Calculated properties

With r²SCAN+rVV10, we obtain for Li8HgCd3Cl16 (P2/m) a calculated band gap of 1.31 eV. With HSE06, we obtain for hexagonal Ga<sub>3</sub>AlSbAs<sub>3</sub> (P6<sub>3</sub>mc, hexagonal) a calculated band gap of 1.41 eV. Calculations on KVO3 (Pbcm) with DD-r²SCANH yield a calculated band gap of 6.30 eV. Experiment gives it a band gap of 3.1 eV (powder, 295 K, diffuse reflectance). With HSE06, we obtain for tetragonal Lu<sub>2</sub>NI<sub>2</sub>F (P-4m2, tetragonal) a calculated band gap of 3.67 eV. With HSE06, we obtain for triclinic Cu<sub>5</sub>In<sub>2</sub>Al<sub>3</sub>O<sub>10</sub> (P-1, triclinic) a calculated band gap of 2.62 eV. With GW (G0W0 from r²SCAN), we obtain for Be4TeSe3 (R3m) (start: r²SCAN) a calculated band gap of 3.19 eV. Calculations on Y5Pd2Tl (P4/mmm) with r²SCAN yield a calculated band gap of 0.00 eV. Calculations on Re2ThSiC (Cmcm, orthorhombic) with r²SCAN yield a calculated band gap of 0.00 eV. With HSE06, we obtain for tetragonal LaOCl (P4/nmm) a calculated band gap of 5.70 eV. Calculations on cubic ThRuSb (F-43m, cubic) with PBE yield a calculated band gap of 0.00 eV. With HSE06, we obtain for NiAs-type magnesium polonide a calculated band gap of 0.92 eV. With DD-RSH-CAM with spin-orbit coupling, we obtain for YBi2O4Cl (P4/mmm) a calculated band gap of 2.80 eV. As measured, it has a band gap of 2.5 eV (powder, diffuse reflectance).